{"compound": "PtNiSi2", "space_group": "Pmn2_1", "method": "PBEsol", "density of states within about 0.2 eV of the Fermi level [states/eV per atom]": 0.253}
{"compound": "SiC", "space_group": "P6_3/mmc", "method": "PBE+D3", "density of states within about 0.2 eV of the Fermi level [states/eV per atom]": 0.114}
{"compound": "CrB-type SrSi", "space_group": "Cmcm", "method": "PBEsol", "density of states within about 0.2 eV of the Fermi level [states/eV per atom]": 0.393}
{"compound": "face-centered cubic Hf (1 1 0) surface", "system": "18.7 Å thick film", "method": "rSCAN", "density of states within about 0.2 eV of the Fermi level [states/eV per atom]": 1.256}
{"compound": "GeSi3C", "space_group": "Cm", "method": "r2SCAN", "density of states within about 0.2 eV of the Fermi level [states/eV per atom]": 0.034}
{"compound": "NiFe", "space_group": "R-3m", "method": "PBE", "density of states within about 0.2 eV of the Fermi level [states/eV per atom]": 0.910, "mean Fermi velocity [10⁵ m/s]": 3.446, "spin polarisation near the Fermi level [%]": -61.77, "largest spin moment on one atom [μB]": 2.551, "expt.": "NiFe (alloy, Fm-3m): ordered moment = 2.6 μB (for Fe, neutron diffuse scattering)"}
{"compound": "ordered RuGe0.5Si0.5", "space_group": "P4/mmm", "method": "PBEsol", "density of states within about 0.2 eV of the Fermi level [states/eV per atom]": 0.167, "shear modulus (Hill average) [GPa]": 102.1, "Young's modulus (Hill average) [GPa]": 270.4, "elastic constant C11 [GPa]": 479.8, "elastic constant C12 [GPa]": 138.5, "elastic constant C13 [GPa]": 149.4}
{"compound": "NbMo2 (10-10) surface", "space_group": "P-3m1", "system": "3.9 Å thick film", "method": "PBEsol", "density of states within about 0.2 eV of the Fermi level [states/eV per atom]": 1.144}